CrMoO6, sheet by PBE (remark: doubtful) -> conduction band minimum below the vacuum level 6.77 eV
SnPbO3 (Amm2, orthorhombic), +0.75% isotropic strain within the (010) plane by PBE -> cell parameter a 4.150 Å, lattice parameter b 5.822 Å, c-axis length 5.954 Å, density ρ 8.632 g/cm^3, mean distance to the closest neighbouring atom 2.124 Å, shortest Pb–X distance (X in the first shell) 2.405 Å [experiment: unstrained SnPbO3 (phase not stated): density = 8.1 g/cm³]
GeC (P3m1), -4.5% biaxial strain in the (0001) plane by r²SCAN+D3(BJ) -> atomic volume 10.9 Å^3/atom
TiPt6Si2 (P-6, hexagonal) by PBEsol -> DOS within ~0.2 eV of EF 0.230 states/eV per atom
Rh3O4 (Fd-3m, cubic) by WC -> magnetization M 0.00 Bohr magnetons per atom
Pt5B4 (P63/mmc, hexagonal), using the Rh5B4 cell parameters by RPBE -> DOS within ~0.4 eV of EF 0.378 states/eV per atom
KLaSiS4 (P21/m), -1.5% uniaxial strain along [100], other dimensions held by HSE06@PBE -> theoretical lowest direct band-gap energy E_dir 3.850 eV
Sn4C9Si3 (P3m1, trigonal), +1.6% isotropic strain within the (0001) plane by rVV10 -> theoretical band gap Eg 0.00 eV
ordered Sn0.5Ge0.5 (P63/mmc, hexagonal) by PBE -> density ρ 6.322 g/cm^3, mean distance to the closest neighbouring atom 2.930 Å, cell parameter a 4.101 Å, c-axis length 6.903 Å, minimum distance from Sn to any other atom 2.930 Å
Ga2NP (P3m1, trigonal) by PET-MAD-S 1.6 (machine-learned potential) -> atomic volume 15.6 Å^3/atom
TaAlSr2O6 (P4/mmm, tetragonal) by PBEsol -> atomic volume 12.0 Å^3/atom
GaAgSeS (I212121, orthorhombic), -1% isotropic strain within the (001) plane by PBEsol -> electron effective mass m* 0.08 m0
Tl3AsS3 (R3m, rhombohedral), +1% isotropic strain within the (11-20) plane by GW (G0W0@PBE) -> theoretical band gap Eg 1.38 eV
BaSrCuO3 (Imm2), -1.5% biaxial strain in the (001) plane by PBEsol -> distance from O to its farthest first-shell neighbor 1.986 Å, (001) out-of-plane strain 1.054 %
PdAgCuIn (P3m1) by optB86b-vdW -> theoretical band gap Eg 0.00 eV
IrTi2HfSi4 (Pm, monoclinic), -1.5% isotropic strain within the (001) plane by PBEsol -> cell parameter a 4.902 Å, lattice parameter b 3.723 Å, c-axis length 6.407 Å, density ρ 8.221 g/cm^3, mean distance to the closest neighbouring atom 2.470 Å, shortest Ti–X distance (X in the first shell) 2.498 Å
NiCo3Si8 (R-3m, rhombohedral), +1% isotropic strain within the (0001) plane by MACE-MPA-0 (machine-learned potential) -> atomic volume 13.2 Å^3/atom
MgZn2O3 (P3m1), at 4 GPa by PBEsol -> theoretical band gap Eg 1.24 eV [experiment: MgZn2O3 (alloy, P63mc): band gap = 3.99 eV (film, optical transmission)]
Cd3BeS3Se (R3m, rhombohedral) by PET-OMAD-S (machine-learned potential) (remark: without LO-TO splitting) -> highest optical phonon frequency at Γ 596 cm⁻¹
ordered CuCl0.25I0.75 (Cm, monoclinic), at a pressure of 1 GPa by PBEsol -> hole conductivity effective mass (directional harmonic mean) 0.468 m0
Pd by LAK -> density of states at the Fermi level 2.490 states/eV per atom, avg. Fermi velocity vF 2.439 10⁵ m/s
PbPtCo2O4 (P2/m) by PBE -> atomic volume 11.9 Å^3/atom
ordered In0.25Al0.75As (Amm2, orthorhombic), -1% isotropic strain within the (010) plane by SevenNet-l3i5+D3(BJ) (machine-learned potential) -> strain energy Es 1.744 meV/atom, average in-plane stress (tensile positive) -1.155 GPa
14H-SiC (P3m1), +0.5% biaxial strain in the (10-10) plane by PBE -> strain energy Es 0.839 meV/atom, average in-plane stress (tensile positive) 2.626 GPa
Pb4S2SeTe (P2/m), -1.5% biaxial strain in the (001) plane by PET-MAD-S 1.6 (machine-learned potential) -> strain energy Es 2.575 meV/atom, average in-plane stress (tensile positive) -0.930 GPa
ordered CuIn0.5Ga0.5O2 (Imm2, orthorhombic) by HSE06 -> theoretical band gap Eg 1.91 eV
ordered W0.5Mo0.5S1.75Se0.25 (P3m1, trigonal) by SevenNet-l3i5+D3(BJ) (machine-learned potential) -> atomic volume 17.7 Å^3/atom
GaBNP (P3m1) by PBEsol -> formation energy from the elements -0.49 eV atom⁻¹
FePd (P-6m2) by MACE-MPA-0 (machine-learned potential) -> formation energy from the elements 0.00 eV atom⁻¹
Ga8ZnAg2Gd3 (Immm, orthorhombic) by PBE+U -> atomic volume 19.4 Å^3/atom
ordered Ni2Si0.5Ge0.5 (P-6m2, hexagonal) by rVV10 (remark: doubtful: it includes the strain energy of another functional's geometry) -> formation energy from the elements -0.28 eV atom⁻¹
In3LaSi2 (P6/mmm, hexagonal) by PBE -> DOS within ~0.2 eV of EF 0.578 states/eV per atom